At the GFN1-xTB (tight binding) level, TiS3 (Cmcm) (-0.75% biaxial strain in the (010) plane) (remark: doubtful: it relaxed to a cell whose proportions differ from the given one's by over 8%) shows a lowest optical phonon frequency at Γ (imaginary shown as negative) of 97.52 1/cm.
At the r2SCAN+D3(BJ) level, La₂CCl₂ (P3̄m1, trigonal) shows a reciprocal of the direction-averaged inverse hole effective mass of 2.154 m0, a Voigt–Reuss–Hill shear modulus of 17.65 GPa, an aggregate Young's modulus Y (VRH) of 45.08 GPa, an elastic constant C11 of 93.95 GPa and an elastic constant C12 of 37.87 GPa.
At the optB88-vdW level, Zr₂SnS₆ (C2/m, monoclinic) (remark: doubtful: it includes the strain energy of another functional's geometry) shows a formation enthalpy of -1.33 eV atom⁻¹.
At the HSE06 level, LaYCu₂S₄ (P3̄m1, trigonal) (+1.5% biaxial strain in the (11-20) plane) shows a calculated smallest direct gap of 3.253 eV.
According to PBEsol, Mg₂SiTe₃Se (Cm, monoclinic) has an average electron effective mass of 0.63 m0.
At the LDA level, Hf2N2S (P63/mmc) shows a reciprocal of the direction-averaged inverse hole effective mass of 0.424 m0.
At the HSE06+D3(BJ) level, NbVO₅ (Pmn2₁, orthorhombic) (remark: doubtful: the cell and its end members may not have kept one structure) shows an energy of mixing ΔE_mix (reference states: V₂O₅ and Nb₂O₅, both in space group Pmmn) of 26.37 meV atom⁻¹.
According to SevenNet-0 (machine-learned potential), NaMgBO3 (P-1) has a bulk modulus B0 of 60 GPa.
At the PBEsol level, LuSc3N4 (P-43m) shows a formation enthalpy of -1.69 eV atom⁻¹.
Experiment gives CuNbO3 (C2/m) an optical gap of 2.0 eV (at an unstated temperature). At the HSE06 level, CuNbO3 (C2/m) shows a calculated VBM–CBM gap of 2.37 eV.
According to EV93, AgIn₅S₄Se₄ (P4̄2m, tetragonal) has an average electron effective mass of 0.21 m0.
At the PBEsol level, Y₂Ir₂In (Immm, orthorhombic) (+3% biaxial strain in the (100) plane, other dimensions held) shows a density of states within about 0.2 eV of the Fermi energy of 0.716 states/eV per atom, a ΔE vs. the undeformed cell of 29.11 meV atom⁻¹ and an avg. in-plane stress (+ = tension) of 6.801 GPa.